{"formula": "cubic barium zirconate", "sg": "Pm-3m, No. 221", "case": "Ta replacing Zr, 25% Ta doping", "lab value": "undoped BaZrO3 (Pm-3m): band gap = 4.97 eV (powder, 295 K, diffuse reflectance)", "xc": "r²SCAN", "calculated largest eigenvalue gap in the neighborhood of the Fermi level [eV]": 3.608, "calculated energy gap between occupied and unoccupied states [eV]": 0.000}
{"formula": "silica", "sg": "Fddd, No. 70", "case": "neutral Si-site vacancy, calculated in a cell of 36 atoms", "lab value": "undoped SiO2 (phase not stated): band gap = 9.0 eV (indirect)", "xc": "HSE06@PBE", "calculated largest eigenvalue gap in the neighborhood of the Fermi level [eV]": 3.713, "calculated energy gap between occupied and unoccupied states [eV]": 1.502, "M_tot per cell [μB]": 4, "largest local spin magnetic moment μ_spin [μB]": 0.588}
{"formula": "zirconia", "sg": "Pca21, No. 29", "lab value": "ZrO2 (phase not stated): band gap = 5.8 eV (gate oxide)", "xc": "optB88-vdW", "calculated largest eigenvalue gap in the neighborhood of the Fermi level [eV]": 3.905, "calculated energy gap between occupied and unoccupied states [eV]": 3.905}
{"formula": "ordered Ga0.75Al0.25N", "sg": "P3m1, No. 156", "lab value": "Ga0.75Al0.25N (alloy, P63mc): band gap = 3.95 eV (film, 106 nm, 300 K, spectroscopic ellipsometry)", "xc": "r²SCAN", "calculated largest eigenvalue gap in the neighborhood of the Fermi level [eV]": 2.727, "calculated energy gap between occupied and unoccupied states [eV]": 2.727}
{"formula": "Mg5Zn2O7", "sg": "C2/m, No. 12", "xc": "mBJ", "calculated largest eigenvalue gap in the neighborhood of the Fermi level [eV]": 4.903, "calculated energy gap between occupied and unoccupied states [eV]": 4.903}
{"formula": "rock-salt SnTe", "sg": "Fm-3m", "case": "neutral Te vacancy, 32-atom cell", "lab value": "undoped SnTe (NaCl type, Fm-3m): band gap = 0.18 eV (at L)", "xc": "HSEsol", "calculated largest eigenvalue gap in the neighborhood of the Fermi level [eV]": 0.217, "calculated energy gap between occupied and unoccupied states [eV]": 0.217}
{"formula": "WMo3Se8", "sg": "P-6m2", "case": "Nb substituting for Mo (site 1 of 2), 1 in 9", "xc": "PBE0", "calculated largest eigenvalue gap in the neighborhood of the Fermi level [eV]": 1.009, "calculated energy gap between occupied and unoccupied states [eV]": 0.000}
{"formula": "GaAl5As6", "sg": "Pmm2, No. 25", "case": "Se replacing As (site 3 of 4), 4.17% Se doping", "xc": "PBE+D3(BJ)", "calculated largest eigenvalue gap in the neighborhood of the Fermi level [eV]": 1.294, "calculated energy gap between occupied and unoccupied states [eV]": 0.000}
{"formula": "BaMgF2Cl2", "sg": "Cm, No. 8", "case": "Se replacing Cl (site 2 of 4), on 1 of 8 sublattice sites", "xc": "HSE06@PBE", "calculated largest eigenvalue gap in the neighborhood of the Fermi level [eV]": 3.438, "calculated energy gap between occupied and unoccupied states [eV]": 1.704, "M_tot per cell [μB]": 1, "largest local spin magnetic moment μ_spin [μB]": 0.308}
{"formula": "Al4SbPAs2", "sg": "Pm", "case": "neutral P-on-Sb antisite, 32-atom cell", "xc": "HSE06@PBE", "calculated largest eigenvalue gap in the neighborhood of the Fermi level [eV]": 1.511, "calculated energy gap between occupied and unoccupied states [eV]": 1.511}
{"formula": "ordered PbHf0.5Ti0.5O3", "sg": "P4mm, No. 99", "case": "Ga replacing Pb, on 1 of 6 sublattice sites", "xc": "HSE", "remark": "doubtful", "calculated largest eigenvalue gap in the neighborhood of the Fermi level [eV]": 1.849}
{"formula": "ordered ZnS0.6Se0.4", "sg": "Cm, No. 8", "case": "neutral S-site vacancy (site 2 of 3), calculated in a cell of 30 atoms", "xc": "AM05", "calculated largest eigenvalue gap in the neighborhood of the Fermi level [eV]": 1.679, "calculated energy gap between occupied and unoccupied states [eV]": 1.679}
{"formula": "α-lead(II) oxide", "lab value": "band gap = 1.9 eV (tetragonal, indirect)", "xc": "DFT-LDA", "calculated largest eigenvalue gap in the neighborhood of the Fermi level [eV]": 0.988, "calculated energy gap between occupied and unoccupied states [eV]": 0.988}
{"formula": "indium phosphide", "lab value": "band gap = 1.35 eV (sphalerite, at Γ)", "xc": "PBE0", "calculated largest eigenvalue gap in the neighborhood of the Fermi level [eV]": 2.021, "calculated energy gap between occupied and unoccupied states [eV]": 2.021}
{"formula": "ordered Ge1.5Sn1.5N4", "sg": "C2, No. 5", "xc": "PBE+D3(BJ)", "calculated largest eigenvalue gap in the neighborhood of the Fermi level [eV]": 0.573, "calculated energy gap between occupied and unoccupied states [eV]": 0.573}
{"formula": "ordered Mg0.5Zn0.5Rh2O4", "sg": "F-43m, No. 216", "xc": "HSE06@PBE", "calculated largest eigenvalue gap in the neighborhood of the Fermi level [eV]": 2.663, "calculated energy gap between occupied and unoccupied states [eV]": 2.663}
{"formula": "Mo3S4Se2", "case": "atomically thin sheet", "xc": "HSE06@PBE", "calculated largest eigenvalue gap in the neighborhood of the Fermi level [eV]": 2.471, "calculated energy gap between occupied and unoccupied states [eV]": 2.471}
{"formula": "InGaMgO4", "sg": "R3m, No. 160", "case": "Cd replacing In, on 1 of 4 sublattice sites", "xc": "HSE", "calculated largest eigenvalue gap in the neighborhood of the Fermi level [eV]": 2.733, "calculated energy gap between occupied and unoccupied states [eV]": 0.000, "M_tot per cell [μB]": 1, "largest local spin magnetic moment μ_spin [μB]": 0.200}
{"formula": "KSn2Cl5", "sg": "I4/mcm, No. 140", "case": "In replacing Sn, 12.5% In doping", "xc": "GGA-PBE", "calculated largest eigenvalue gap in the neighborhood of the Fermi level [eV]": 1.798, "calculated energy gap between occupied and unoccupied states [eV]": 0.307}
{"formula": "chalcopyrite magnesium silicon arsenide", "case": "neutral Mg-site vacancy, calculated in a cell of 32 atoms", "lab value": "undoped MgSiAs2 (I-42d): optical gap = 1.83 eV (at an unstated temperature)", "xc": "r²SCAN", "calculated largest eigenvalue gap in the neighborhood of the Fermi level [eV]": 1.456, "calculated energy gap between occupied and unoccupied states [eV]": 0.000}
{"formula": "TiPN3", "sg": "Amm2, No. 38", "case": "O replacing N (next to 1 P), on 1 of 18 sublattice sites", "xc": "GGA-PBE", "calculated largest eigenvalue gap in the neighborhood of the Fermi level [eV]": 0.634, "calculated energy gap between occupied and unoccupied states [eV]": 0.000}
{"formula": "Si8C7N", "sg": "Fmm2, No. 42", "case": "near pair", "xc": "GGA-PBEsol", "calculated largest eigenvalue gap in the neighborhood of the Fermi level [eV]": 1.030, "calculated energy gap between occupied and unoccupied states [eV]": 0.000}
{"formula": "ordered Ge0.5Si0.5SSe", "sg": "C2, No. 5", "case": "neutral Ge-on-Si antisite defect, calculated in a cell of 30 atoms", "xc": "HSE06@PBE", "calculated largest eigenvalue gap in the neighborhood of the Fermi level [eV]": 2.459, "calculated energy gap between occupied and unoccupied states [eV]": 2.459}
{"formula": "Sn4S5Se3", "sg": "R3m", "lab value": "SnS1.25Se0.75 (alloy, P-3m1): optical gap = 1.71 eV (300 K, piezoreflectance)", "xc": "DFT-LDA", "calculated largest eigenvalue gap in the neighborhood of the Fermi level [eV]": 0.372, "calculated energy gap between occupied and unoccupied states [eV]": 0.372}
{"formula": "Y3InN4", "sg": "R-3m", "case": "under +1.2% of biaxial strain in the (0001) plane ({111} on the underlying cubic axes)", "xc": "HSE", "calculated largest eigenvalue gap in the neighborhood of the Fermi level [eV]": 1.933, "calculated energy gap between occupied and unoccupied states [eV]": 1.933}
{"formula": "ordered Ta0.5Nb0.5PO5", "sg": "P4mm, No. 99", "xc": "DFT-LDA", "calculated largest eigenvalue gap in the neighborhood of the Fermi level [eV]": 3.056, "calculated energy gap between occupied and unoccupied states [eV]": 3.056}
{"formula": "Sn3SSe5", "sg": "P3m1, No. 156", "lab value": "Sn3SSe5 (alloy, P-3m1): optical gap = 1.41 eV (300 K, piezoreflectance)", "xc": "HSE", "calculated largest eigenvalue gap in the neighborhood of the Fermi level [eV]": 1.181, "calculated energy gap between occupied and unoccupied states [eV]": 1.181}
{"formula": "ordered Ge0.5Si0.5C", "sg": "P-4m2, No. 115", "case": "In replacing Ge, on 1 of 8 sublattice sites", "xc": "DFT-LDA", "calculated largest eigenvalue gap in the neighborhood of the Fermi level [eV]": 1.414, "calculated energy gap between occupied and unoccupied states [eV]": 0.000}
{"formula": "CuGaI4", "sg": "I-4, No. 82", "xc": "GGA-PBEsol", "calculated largest eigenvalue gap in the neighborhood of the Fermi level [eV]": 1.665, "calculated energy gap between occupied and unoccupied states [eV]": 1.665}
{"formula": "CsLuS2", "sg": "P63/mmc", "case": "neutral Lu vacancy, 32-atom cell", "xc": "PBE+D3(BJ)", "remark": "doubtful", "calculated largest eigenvalue gap in the neighborhood of the Fermi level [eV]": 1.920}
{"formula": "GaSe", "case": "sheet", "xc": "HSE", "calculated largest eigenvalue gap in the neighborhood of the Fermi level [eV]": 2.653, "calculated energy gap between occupied and unoccupied states [eV]": 2.653}
{"formula": "SiGe2N4", "sg": "P21/m", "xc": "HSE06@PBE", "calculated largest eigenvalue gap in the neighborhood of the Fermi level [eV]": 4.255, "calculated energy gap between occupied and unoccupied states [eV]": 4.255}